DFT results

Calculations on barium monoferrite (BaFe2S4) with TASK yield a calculated Eg of 1.72 eV. With DFT-HSE06, we obtain for AlBP2 in Pmn21 (+2.4% uniaxial strain along [001]) a calculated Eg of 1.36 eV. Calculations on tetragonal Pb4SSe2Te in P4/mmm ((001)-plane biaxial strain: -0.5%) with WC (remark: doubtful: the gap is so narrow that the bands may be crossed or inverted) yield a calculated Eg of 0.05 eV. Calculations on SbSO in I4/mmm with r²SCAN-L yield a calculated Eg of 0.00 eV. Calculations on monoclinic SnSe2O6 in P21/c (+2.4% biaxial strain in (100), no Poisson relaxation) with DFT-r2SCAN yield a calculated Eg of 3.70 eV. Calculations on orthorhombic PbSnSeTe in Amm2 ((010)-plane biaxial strain: +1%) with DFT-HSE06 (remark: doubtful: the k-points may have missed a band edge, or a crossing of bands) yield a calculated Eg of 0.31 eV. With DFT-HSE06, we obtain for VCu in Pm-3m (on the lattice of VRu) a calculated Eg of 0.00 eV. With DFT (LDA), we obtain for triclinic In2AlGaSe4 in P1 ((001)-plane biaxial strain: -0.8%) a calculated Eg of 0.24 eV. Calculations on rhombohedral Cd3Zn2Te5 in R3m (uniaxial [11-20] strain of -1.5%) with DFT-HSE06 yield a calculated Eg of 1.54 eV. When Zn0.40Cd0.60Te (alloy, F-43m) is measured, the band gap is 1.84 eV (film, 4.5 K, exciton photoluminescence plus binding energy). With DFT-HSE06, we obtain for rhombohedral GaAlNP in R3m ((0001)-plane biaxial strain: +0.5%) a calculated Eg of 0.00 eV. Calculations on GeSi5 in P3m1 (at 0.5 GPa) with M11 yield a calculated Eg of 5.07 eV. Calculations on rhombohedral BaZrO3 in R-3 with DFT-r2SCAN yield a calculated Eg of 4.95 eV. When BaZrO3 (cubic perovskite, Pm-3m) is measured, the band gap is 5.3 eV. Calculations on NaLiZnS2 in P3m1 with r²SCAN0 yield a calculated Eg of 4.09 eV. Experiment gives NaLiZnS2 (alloy, P-3m1) a band gap of 3.41 eV (UV-Vis transmission). With DFT-HSE06, we obtain for cubic LiTiRhSn in F-43m a calculated Eg of 1.64 eV. Calculations on tetragonal WNb2Rh3 in P4/mmm with r²SCAN+rVV10 yield a calculated Eg of 0.00 eV. With DFT-HSE06, we obtain for Mo2TaNbC4 in Pmm2 (on the lattice of Ti2TaNbC4) a calculated Eg of 0.00 eV. Calculations on rhombohedral CsNO3 in R32 with r²SCAN0 yield a calculated Eg of 6.25 eV. With SCAN, we obtain for LaIrSi in P4/nmm a calculated Eg of 0.17 eV. In experiments on LaIrSi (P213), the band gap is 0 eV (a metal, no gap). With HISS+SOC, we obtain for chalcopyrite MgGeP2 ((100)-plane biaxial strain: -1%) a calculated Eg of 2.28 eV. In experiments on unstrained MgGeP2 (sphalerite, F-43m), the band gap is 2.0 eV. Calculations on orthorhombic Cd3Mg2STe4 in Imm2 with DFT-HSE06 yield a calculated Eg of 1.98 eV. Calculations on tetragonal PdNiSi in P4/nmm with DFT-HSE06 yield a calculated Eg of 0.00 eV. Calculations on triclinic In2AlGaTe4 in P1 with DFT-PBEsol yield a calculated Eg of 0.00 eV. With DFT-PBEsol, we obtain for orthorhombic Nb2TaTiSi2 in Immm a calculated Eg of 0.00 eV. With HISS, we obtain for ZnIn2GeO6 in R3 a calculated Eg of 4.31 eV. Calculations on hexagonal Zr4InO2Se in P-6m2 with DFT-PBEsol yield a calculated Eg of 0.00 eV. With B1WC, we obtain for monoclinic NaSe in C2/m a calculated Eg of 1.74 eV. With HSE06@PBE, we obtain for CdHgS2 in P3m1 (+2.4% biaxial strain in the (0001) plane) a calculated Eg of 1.11 eV. With r²SCAN+SOC, we obtain for rhombohedral SnGe3 in R-3m (uniaxial [11-20] strain of +1%) a calculated Eg of 0.00 eV. With HSEsol, we obtain for orthorhombic WPdPt in Cmcm (+3.6% biaxial strain in (100), no Poisson relaxation) a calculated Eg of 0.00 eV. Calculations on rhombohedral ScAlN2 in R-3m (uniaxial [11-20] strain of -2.4%) with DFT-PBEsol yield a calculated Eg of 0.67 eV. Calculations on orthorhombic RuNO2F6 in Cmmm (pressure: 1.5 GPa) with HSE06+D3(BJ) yield a calculated Eg of 3.60 eV. Calculations on half-Heusler LiZnAs in F-43m (pressure: 6 GPa) with TASK yield a calculated Eg of 1.86 eV. Measurements on LiZnAs (F-43m) at ambient pressure find a band gap of 1.51 eV (300 K, optical absorption edge).